According to GGA-PBEsol, scheelite strontium tungstate (-1.6% uniaxial strain parallel to [110]) (remark: without LO-TO splitting) has a top zone-centre optical mode of 917 cm-1. In the lab, unstrained SrWO4 (I41/a) shows a highest zone-centre phonon of 921 cm⁻¹ (room-temperature Raman scattering).
At the GGA-PBEsol level, rhombohedral InScO₃ in R3c, No. 161 shows an elastic stiffness c33 of 230.0 GPa, an elastic stiffness c44 of 71.23 GPa, a Poisson's ratio (Voigt–Reuss–Hill average) of 0.322, a longitudinal acoustic velocity (polycrystalline average) of 6.889 km s⁻¹, a transverse acoustic velocity vT in polycrystalline form of 3.527 km s⁻¹ and a Debye temperature from elastic constants of 511.8 K.
At the r²SCAN level, tetragonal NiCuIn₄ in P4/mmm, No. 123 (cell parameters taken from NiAgIn₄) shows a ⟨dNN⟩ of 2.739 Å and a mean bond length between the Cu site and its 8 nearest neighbours of 2.803 Å.
According to PBEsol+DMFT, B2 TiRu in Pm-3m (-4.5% uniaxial strain along [111]) has a largest paramagnetic-state d-shell local moment at long times of 0.045 Bohr magnetons, a largest instantaneous d-shell magnetic moment of 1.557 Bohr magnetons and a ratio of the quasiparticle effective mass to the band mass of 1.114.
At the GGA-PBEsol level, monoclinic Zn₃AsCl₃ in Pm, No. 6 shows a bulk modulus of 27 GPa.
At the GGA-PBEsol level, FePt2Sb in I4/mmm shows an elastic stiffness c12 of 164.6 GPa, an elastic stiffness c13 of 138.8 GPa, an elastic stiffness c33 of 277.9 GPa, an elastic stiffness c44 of 34.17 GPa, a largest local spin magnetic moment μ_spin of 2.713 Bohr magnetons and a Poisson's ratio (Voigt–Reuss–Hill average) of 0.374.
According to SCAN, tetragonal PtLiZn in I4mm, No. 107 has a volume per atom of 12.8 Å³/atom.
At the PET-MAD-S 1.6 (machine-learned potential) level, rhombohedral Ti₂CAs in R3m, No. 160 shows a min. optical phonon freq. at Γ (imag. as negative) of 193.2 cm-1.
According to r²SCAN, hexagonal AuIn in P6₃/mmc, No. 194 has a ρab (phonon-limited, 300 K) of 10.53 uOhm cm, a phonon-induced electrical resistivity in the c direction at 300 K of 14.33 uOhm cm, an e-ph coupling constant of 0.667 and an electronic MFP λe (T = 300 K) of 9.042 nm.
According to PET-OMat-S (machine-learned potential), Sc4Ti4SiGe3 in I4mm has a transverse acoustic velocity vT in polycrystalline form of 3.378 km s⁻¹ and a Debye temperature from elastic constants of 422.7 K.
At the r²SCAN level, GaAl5 in P-3m1 shows an electron-phonon resistivity at 300 K of 3.7 uOhm cm.
At the GGA-PBEsol level, Li2MgGeTe4 in I-4 shows a volume per atom of 30.7 Å³/atom.